DFT results

Compound & Symmetry & System & Functional & Remark & K_0 [GPa] & expt. \\
\hline
TaCoW2 & F-43m, no. 216 & - & PBEsol & not the ground state & 262 & - \\
HfZn & Pm-3m, no. 221 & - & PET-OMat-S (machine-learned potential) & - & 114 & - \\
diantimony tritelluride & R-3m, no. 166 & - & LDA & - & 52 & bulk modulus = 44.8 GPa (single crystal) \\
BaCa3 & Fm-3m, no. 225 & - & PBEsol & - & 15 & - \\
zinc(II) chloride & R-3m, no. 166 & - & rev-vdW-DF2 & - & 27 & ZnCl2 (phase not stated): bulk modulus = 15.1 GPa (low-pressure phase) \\
Mg2CdZnO4 & Pm & - & MACE-MPA-0 (machine-learned potential) & - & 102 & - \\
ScBi2FeO6 & R3, no. 146 & - & PET-OMat-S (machine-learned potential) & - & 103 & - \\
neodymium monoselenide & Fm-3m, no. 225 & in the unit cell of NdTe & MACE-MPA-0 (machine-learned potential) & - & 28 & - \\
orthorhombic germanium(II) selenide & - & - & LDA & - & 39 & bulk modulus = 37.9 GPa \\
wurtzite indium monophosphide & P6_3mc, no. 186 & - & SevenNet-l3i5 (machine-learned potential) & - & 60 & InP (F-43m): bulk modulus = 73 GPa \\
Ga2In3P3As2 & Imm2, no. 44 & - & GFN1-xTB (tight binding) & - & 65 & - \\
Ba2SrTi3O9 & Pmm2, no. 25 & - & rigid-ion Morse (force field) & doubtful & 164 & - \\
PdAgSn8 & C222, no. 21 & - & PET-OMat-S (machine-learned potential) & - & 45 & - \\
GeSi2 & P-3m1 & - & PET-MAD-S 1.6 (machine-learned potential) & - & 81 & - \\
ZrV4N5 & R-3m, no. 166 & - & MACE-MPA-0 (machine-learned potential) & - & 244 & - \\
In2AlPAs2 & Imm2, no. 44 & - & PET-MAD-S 1.6 (machine-learned potential) & - & 63 & - \\
cubic perovskite lead hafnium oxide & - & - & PBEsol & - & 180 & PbHfO3 (orthorhombic perovskite, Pbam): bulk modulus = 142 GPa \\
InAl2Bi3 & I-4m2 & - & PBE & - & 36 & - \\
Cs4RhPtF12 & P-3m1, no. 164 & - & PBE & - & 15 & - \\
strontium disilicide & R-3m, no. 166 & - & LDA & - & 64 & SrSi2 (SrSi2 type, P4332): bulk modulus = 50.3 GPa \\
Hg2Cd2S3Se & P3m1, no. 156 & - & PBE+D3 & - & 54 & - \\
WC-type molybdenum mononitride & - & - & PET-OMAD-S (machine-learned potential) & - & 327 & MoN (hexagonal delta, P63mc): bulk modulus = 335 GPa (powder, synchrotron XRD in diamond-anvil cell) \\
Pb2CdSn3Te6 & P4/mmm, no. 123 & - & optB86b-vdW & - & 45 & - \\
ScTaO4 & Cmmm & - & PBE & - & 187 & - \\
AlVO3 & Pm-3m & - & PET-OMat-S (machine-learned potential) & - & 193 & - \\
PdPt4Ni3 & P4mm, no. 99 & - & EAM (force field) & - & 222 & - \\
PbGe2Si5 & R3m, no. 160 & - & SevenNet-0 (machine-learned potential) & - & 56 & - \\
Ti2MoRu3Si3 & Amm2, no. 38 & - & PET-OMAD-S (machine-learned potential) & - & 215 & - \\
K2AgI3 & P-3m1 & - & PBEsol & - & 20 & - \\
lunar caustic & R-3c, no. 167 & - & LDA & - & 61 & AgNO3 (Pbca): bulk modulus = 28.8 GPa \\
AlSc4N5 & R-3m, no. 166 & - & PET-OMat-S (machine-learned potential) & - & 199 & - \\
ScVCl8 & P2 & - & PBE+D3(BJ) & - & 14 & - \\